DFT results

Cd$_{2}$Cs$_{2}$O$_{3}$(001) surface (P2$_{1}$/m)
functional: r²SCAN+rVV10
surface energy: 0.35 J m-2

WS2: monolayer WS2 with 3 S removed, structure bf3dd2
functional: PBEsol
E − E$_{start}$: -0.47 eV

BeO$_{2}$H$_{2}$ (C2)
functional: r²SCAN+rVV10
atomic volume: 6.9 Å^3/atom
experiment: BeO2H2 (P212121): volume 7.38 Å³/atom (diffraction)

B2 PdLi(310) surface
functional: r²SCAN+rVV10
E$_{vac}$ − E$_{F}$: 3.67 eV